Computed values

crystal	symmetry	expt.	functional	average volume per atom [Å^3/atom]
SnO2	P21/c	SnO2 (P42/mnm): volume = 11.91 Å³/atom (diffraction)	r2SCAN meta-GGA	11.9